DFT results

* orthorhombic Co2Si in Pnma, No. 62, double counting: fixed, kelvin: 600: r²SCAN+DMFT at 600 K with a fixed double counting spectral weight on magnetic ions normalised to the total at the poorer edge of the DMFT energy gap, assigned 0 if there is no gap or a broad band sets it 0.00 %
* rock salt LaO: r²SCAN formation energy -3.06 eV/atom
* orthorhombic AlCdAsSe in Pmn2_1, No. 31: r²SCAN formation energy -0.70 eV/atom
* hexagonal TlSr3N in P6_3/mmc, No. 194, (11-20) face: r²SCAN+rVV10 E_surf 0.65 J/m^2
* tetragonal Y2O2Te in I4/mmm, No. 139: r²SCAN modulus of rigidity 43 GPa, Young's modulus of elasticity 109 GPa
* orthorhombic SnTi5 in Cmcm, No. 63: r²SCAN largest site-resolved magnetic moment 0.93 Bohr magnetons, saturation magnetic polarisation Js 0.00 T, unsigned degree of spin polarisation at EF 21 %
* B6O in R-3m: derived from r²SCAN and from diffusion Monte Carlo on cohesion (with LDA's fixed nodes) DMC atomization energy per unit volume 0.859 eV/Å³
* orthorhombic BeSiN2 in Pna2_1, No. 33, ion: Be, by: vacancy, directions: 1: a search for hops corrected in HSE06 (with a learned potential, which alone relaxed some or all structures) Be vacancy migration barrier along the lowest-energy path (HSE06) 2.01 eV
* Fe7Ge in P4/mmm: r²SCAN bulk modulus B 155 GPa
* monoclinic V4MnCoO12 in C2/m, No. 12: r²SCAN+U (remark: the magnetic order is undecided) largest site-resolved magnetic moment 4.10 Bohr magnetons, saturation magnetic polarisation Js 0.12 T, E(lowest non-FM order) − E(FM) -1 meV per magnetic atom
* CaSiP2 in I-42d: HSE06 calculated minimum direct energy gap 2.26 eV
* tetragonal Ga2TeSe2 in I4_1md, No. 109: HSE06 calculated band-gap energy 2.60 eV
* monoclinic Mn4SrO8 in P2_1/c, No. 14: HSE06 B (HSE06) 83 GPa, elastic shear modulus μ at the HSE06 level 58 GPa, E (HSE06) 141 GPa, acoustic impedance Z 27.56 MRayl
* 3R-CuYO2: r²SCAN (remark: the crystal is unstable) decomposition energy per O2 released 2.75 eV per molecule
* MoSi2-type Ti2Zn in I4/mmm, (110) surface: r²SCAN E_surf 2.09 J/m^2
* tetragonal BiAuPd4 in P4/mmm, No. 123: r²SCAN formation energy -0.22 eV/atom
* orthorhombic KTeF5 in Pbcm, No. 57: r²SCAN D_calc 3.58 g/cc, formation energy ΔEcp relative to the most competing phases -42 meV per atom, atomization energy per atom 3.65 eV/atom [observed: density 3.547 g/cm³ (single crystal, 298 K, X-ray density)]
* orthorhombic TaCuRb2Se4 in Fddd, No. 70: r²SCAN+rVV10 cell volume per atom 30.4 Å^3/atom [observed: volume 31.01 Å³/atom (diffraction)]
* monoclinic Sr2CuO6H6 in P2_1/c, No. 14: HSE06 mean AM spin splitting at the HSE06 level 0.0218 eV
* tetragonal Zr21S8 in I4/m, No. 87: r²SCAN cell volume per atom 19.8 Å^3/atom
* hexagonal Na2Se in P6_3/mmc, No. 194: diffusion Monte Carlo on cohesion (with LDA's fixed nodes) cohesive energy E_coh from diffusion quantum Monte Carlo 2.79 eV/atom [observed: Na2Se (Fm-3m): cohesive energy 2.72 eV per atom (heats of formation)]
* tetragonal SnHg2Th in I4/mmm, No. 139, (101) face: r²SCAN E_surf 0.71 J/m^2
* TiNb3N4 in Pm-3m: r²SCAN total magnetic moment per atom 0.00 μB per atom
* infinite-layer SrCuO2 in P4/mmm: r²SCAN cell volume per atom 13.2 Å^3/atom
* V5As3 in P63/mcm: r²SCAN (remark: the magnetic order is undecided) largest site-resolved magnetic moment 1.65 Bohr magnetons, saturation magnetic polarisation Js 0.00 T, unsigned degree of spin polarisation at EF 0.00 %, E(lowest non-FM order) − E(FM) -52 meV per magnetic atom
* Ba3Mn2O8 in R-3m: HSE06 calculated minimum direct energy gap 3.68 eV
* fluorite CaF2: HSE06 calculated minimum direct energy gap 9.80 eV [observed: smallest direct gap 12.1 eV (far-UV reflectance)]
* chalcopyrite MgSiP2: LAK formation energy -0.54 eV/atom
* orthorhombic Ni2Zr2Hf3 in Cmmm, No. 65: r²SCAN total magnetic moment per atom 0.00 μB per atom
* Mg2Cd3TeS4 in Cm: r²SCAN modulus of rigidity 18 GPa, Young's modulus of elasticity 48 GPa
* rhombohedral TiHf3C4 in R-3m, No. 166, double counting: fixed, bands: r2scan, kelvin: 600: r²SCAN+DMFT at 600 K with a fixed double counting spectral weight on magnetic ions normalised to the total at the poorer edge of the DMFT energy gap, assigned 0 if there is no gap or a broad band sets it 0.00 %
* kagome Sn2Fe3, (0001) face: r²SCAN+rVV10 E_surf 1.18 J/m^2